VSe (P63/mmc): theory against experiment

Volume
- calculated, r2SCAN+rVV10: 18.14 Å³/atom
- calculated, DFT (PBEsol): 16.62 Å³/atom
- calculated, DFT (r2SCAN): 18.42 Å³/atom
- calculated, HSE06+D3: 17.55 Å³/atom
- calculated, SevenNet-l3i5 (machine-learned potential): 17.75 Å³/atom
- calculated, PET-OMat-S (machine-learned potential): 17.94 Å³/atom
- calculated, hybrid DFT (HSE06): 18.71 Å³/atom
- lab: 16.59 Å³/atom (diffraction)

Lattice constant a
- calculated, DFT (PBEsol): 3.651 Å
- lab: 3.66 Å (B8_1)

Lattice constant c
- calculated, DFT (PBEsol): 5.761 Å
- lab: 5.977 Å (NiAs type)
- lab: 5.95 Å (NiAs type, 298 K)